First-principles data

Within HSE06+D3(BJ), magnesium titanate (MgTiO3) in P4mm is found to have a theoretical bandgap energy of 4.77 eV. When MgTiO3 (geikielite, R-3) is measured, the band gap is 3.7 eV.

GaBPAs in R3m was studied in DFT-LDA, where its N(E) within ~0.2 eV of EF equals 0.065 states/eV per atom.

GaAlNSb in P3m1 was studied in DFT-LDA (remark: doubtful), where its N(E) within ~0.2 eV of EF equals 0.284 states/eV per atom and its average Fermi velocity equals 7.813 10⁵ m/s.

Within MACE-MPA-0 (machine-learned potential), gallium arsenide (GaAs) (-2% uniaxial strain parallel to [001]) (remark: without LO-TO splitting) is found to have an ω_max(Γ) of 250 cm^-1. Measurements on unstrained GaAs (F-43m) find a highest zone-centre phonon of 269.1 cm⁻¹ (polycrystal, 295 K, micro-Raman).